Calculated properties

1. orthorhombic ScHfZr6 in Amm2, No. 38, neutral Sc on the Zr site (Sc_Zr) (site 2 of 4), relative to the pure elements, supercell of 32 atoms: SOGGA (remark: doubtful: it includes the strain energy of another functional's geometry) defect formation energy -0.07 eV
2. orthorhombic Sc4ZrN5 in Immm, No. 71, (010)-oriented surface, 8.9 Å thick film: r2SCAN+SOC density of states within about 0.2 eV of the Fermi level 0.149 states/eV per atom
3. chalcopyrite CuGaS2 in I-42d, Al substituting for Cu, 1 in 10: r2SCAN+D3(BJ) calculated widest gap near the Fermi level 1.080 eV, calculated gap between filled and empty levels 0.000 eV [experiment: undoped CuGaS2 (chalcopyrite, I-42d): band gap 2.4 eV]
4. rhombohedral InBiTe2 in R3m, No. 160, (11-20)-oriented surface, 13.1 Å thick film: HISS electron affinity 3.77 eV